Computed values

With LDA, we obtain for NiAs-type SnCu(10-10) in P63/mmc, hexagonal (7.1 Å film) an electronic density of states near the Fermi level (within about 0.2 eV) of 0.504 states/eV per atom.
With r²SCAN, we obtain for alpha-Fe2O3 a mean atomic volume of 10.3 Å³ per atom. Experimentally, Fe2O3 (R-3c) has a volume of 10.06 Å³/atom (diffraction).
With r²SCAN, we obtain for BaSrBi(010) in Imm2, orthorhombic (10.4 Å film) (remark: doubtful: it includes the strain energy of another functional's geometry) a γ_surf of 0.43 J m⁻².
Calculations on YNbO4 in P21, monoclinic with r2SCAN+D3(BJ)-ATM yield a mean atomic volume of 11.9 Å³ per atom. In the lab, YNbO4 (C2/c) shows a volume of 12.22 Å³/atom (diffraction).